DFT results

* Sr2SCl2 (space group P-3m1): optB88-vdW (remark: doubtful: it relaxed to a cell whose proportions differ from the given one's by over 8%) cell volume per atom 28.5 Å^3/atom
* magnesium silicide (Mg₂Si) (space group Fm-3m), -1.5% equibiaxial strain in (110): rSCAN cell volume per atom 20.5 Å^3/atom; vs lab value: unstrained Mg2Si (Fm-3m): volume = 21.22 Å³/atom (diffraction)
* Hf₆PtAl₂ (space group P-62m), -2% equibiaxial strain in (11-20): rMS-RPBEl cell volume per atom 19.6 Å^3/atom
* YScC (space group P2/m), under uniaxial strain of +2.4% in the [010] direction: HISS+SOC cell volume per atom 20.6 Å^3/atom
* SrPtCuZn (space group R3m), under uniaxial strain of +0.8% in the [1-100] direction: HSE cell volume per atom 22.0 Å^3/atom
* NaMgTlF4 (space group I4mm): GGA-PBEsol cell volume per atom 14.9 Å^3/atom
* ordered In₀.₅Al₀.₅GaPBi (space group Amm2): GGA-PBEsol cell volume per atom 26.8 Å^3/atom
* Ti₈PbGe₃ (space group Imm2), at 2.5 GPa: PET-MAD-S 1.6 (machine-learned potential) cell volume per atom 16.2 Å^3/atom
* Sc2GeS4 (space group R-3m): r2SCAN+D3(BJ) cell volume per atom 22.6 Å^3/atom
* wurtzite aluminum arsenide, under uniaxial strain of +2.4% in the [0001] direction: GGA-PBEsol cell volume per atom 23.3 Å^3/atom; vs lab value: unstrained AlAs (F-43m): volume = 22.67 Å³/atom (diffraction)
* ordered In₀.₅Al₀.₅P₀.₂₅As₀.₇₅ (space group Pmm2): r2SCAN+D4 cell volume per atom 24.6 Å^3/atom
* SnSi5 (space group I-4m2), at 3 GPa: GFN1-xTB (tight binding) cell volume per atom 22.6 Å^3/atom